Calculated properties

Crystal; Space group; System; Theory; Remark; Result; lab value
scheelite WSrO4; I4_1/a; -; DFT (r2SCAN); -; "a 5.431 Å; unit-cell parameter c 11.93 Å; density 6.330 g cm⁻³; average nearest-neighbor distance ⟨d_NN⟩ 1.918 Å; shortest W–neighbor distance in the first coordination shell 1.786 Å; longest W bond length in the first coordination shell 1.786 Å"; a = 5.4, c = 11.9 Å (tetragonal), density 6.35 g/cm³ (scheelite, calculated from X-ray cell)
Al2NP; Cm; -3% [100] uniaxial strain; DFT (r2SCAN); -; "strain-induced change in total energy 9.931 meV/atom; axial stress under uniaxial loading (tensile positive) -7.157 GPa"; -
Hg4SnGe3S4; P3m1; -; PET-OMAD-S (machine-learned potential); doubtful: it relaxed to a cell whose proportions differ from the given one's by over 8%; lowest Γ-point phonon frequency excluding acoustic modes (imaginary reported as negative) 32.25 1/cm; -
Pb2ZnCdSb4; I-4; -; DFT (PBEsol); -; atomic volume 34.0 Å³ per atom; -
Cu3CsSe2; P-3m1; -; PET-MAD-S 1.6+D3(BJ) (machine-learned potential); -; atomic volume 28.4 Å³ per atom; -
InZrSeS; R3m; -; DFT (PBEsol); -; "average DOS within approximately ±0.2 eV of the Fermi level 0.445 states/eV per atom; Fermi velocity averaged over the Fermi surface 4.590 10⁵ m/s; G_Hill 23.66 GPa; Young's modulus (Voigt–Reuss–Hill average) 60.01 GPa; C11 100.9 GPa; C12 32.18 GPa"; -
B5Bi2As2Sb; R3m; ε_biax = +1% in the (0001) plane; MACE-MPA-0 (machine-learned potential); -; "strain-induced change in total energy 2.032 meV/atom; half-trace of the in-plane stress tensor (compression negative) 1.850 GPa"; -
V4CN3; Pmm2; -; DFT (r2SCAN); -; formation energy from the elements -1.07 eV atom⁻¹; -
Rb2TeO3; P321; -1.5% biaxial strain in the (0001) plane; DFT (PBEsol); -; calculated VBM–CBM gap 3.45 eV; -
NbN; I4_1md; ε_biax = -2.4% in the (001) plane; PBEsol on HSE06 bands+SOC; -; "300 K hole mobility μ_p, avg. over crystal directions 361.4 cm2/V·s; 300 K average hole mobility in the plane of the applied strain 464.5 cm2/V·s; hole mobility perpendicular to the strained plane at 300 K 155.1 cm2/V·s"; -
Ta2CTe2; R-3m; at the lattice parameters of Ta2CSe2; HSE06+D3(BJ); -; average DOS within approximately ±0.2 eV of the Fermi level 0.138 states/eV per atom; -
Ga2InBAs4; R3m; -; DFT (r2SCAN); -; average DOS within approximately ±0.2 eV of the Fermi level 0.030 states/eV per atom; -
ordered HfSi0.75Ge0.25; Pm; -; DFT (PBEsol); -; bulk modulus B_0 155 GPa; -
Cd2MgSeTe2; Imm2; -; DFT (PBEsol); -; calculated VBM–CBM gap 0.95 eV; -
Al6Pt4NbTa; I4/mmm; -; rev-vdW-DF2; -; formation energy from the elements -0.71 eV atom⁻¹; -
K2TeBr4I2; I4/m; ε_biax = +3% in the (001) plane; DFT (PBEsol); without LO-TO splitting; highest phonon wavenumber at q = 0 (without LO–TO splitting) 181 1/cm; -
ZnPt2Au; I-4m2; -; rVV10; -; calculated VBM–CBM gap 0.00 eV; -
LiNa2OCl; P4/mmm; -; DFT (PBEsol); -; atomic volume 15.6 Å³ per atom; -
SiCl4; I-42m; at the lattice parameters of SiBr4; DD-RSH-CAM; -; calculated VBM–CBM gap 10.42 eV; -
NaO; P-62m; -; BEEF-vdW; -; atomic volume 13.0 Å³ per atom; volume 12.40 Å³/atom (diffraction)
Nb2Zr4B3C; C2; -; DFT (PBEsol); without LO-TO splitting; highest phonon wavenumber at q = 0 (without LO–TO splitting) 620 1/cm; -
MgZrNi4; F-43m; -; DFT (LDA); -; average DOS within approximately ±0.2 eV of the Fermi level 0.559 states/eV per atom; -
BaNbBiO6; P312; -; r2SCAN+D3(BJ)-ATM; -; atomic volume 16.5 Å³ per atom; -
SrBrCl; P4/mmm; periodic 2/2 multilayer; DFT (r2SCAN); -; "density 3.605 g cm⁻³; average nearest-neighbor distance ⟨d_NN⟩ 3.107 Å; a 5.097 Å; unit-cell parameter c 14.39 Å; mean separation ⟨d⟩ between chlorine and its 4 closest neighbors 3.070 Å; mean separation ⟨d⟩ between bromine and its 4 closest neighbors 3.171 Å"; -
ZnIn6GeN8; P-42m; -; DFT (r2SCAN); -; atomic volume 14.5 Å³ per atom; -
Ti2V4CN5; P3m1; -; DFT (PBEsol); -; net spin moment 0.13 Bohr magnetons per atom; -
MgHgCd2Te4; Pmm2; -; MACE-MPA-0 (machine-learned potential); -; "G_Hill 12.60 GPa; Young's modulus (Voigt–Reuss–Hill average) 33.60 GPa; Hill-averaged Poisson ratio 0.334; v_L (polycrystal) 3.035 km s⁻¹; speed of sound (shear waves, polycrystal) 1.516 km s⁻¹; Θ_D (elastic) 152.8 K"; -
TaCo2As2; P-3m1; on the lattice of TaCo2P2; hybrid DFT (HSE06); without LO-TO splitting; highest phonon wavenumber at q = 0 (without LO–TO splitting) 406 1/cm; -
MnBa2O2Cl2; I4/mmm; at the lattice parameters of Sr2MnO2Cl2; DFT (LDA); -; net spin moment 0.62 Bohr magnetons per atom; -
MoIr; P4/mmm; -; hybrid DFT (HSE06); -; atomic volume 14.5 Å³ per atom; MoIr (Pmma): volume 14.64 Å³/atom (diffraction)
ScGa5N6; Cm; -; DFT (PBEsol); -; "directional harmonic mean hole mass ⟨1/m_h*⟩⁻¹ 0.576 m_e; G_Hill 81.04 GPa; Young's modulus (Voigt–Reuss–Hill average) 211.0 GPa; maximum zone-centre phonon frequency ω_max of the modelled cell 660.7 1/cm; E_mix (ref. GaN and ScN, both F-43m) 37.17 meV/atom; Hill-averaged Poisson ratio 0.302"; -
GaPd2Mg6; P-3m1; -; DFT (r2SCAN); -; average DOS within approximately ±0.2 eV of the Fermi level 0.272 states/eV per atom; -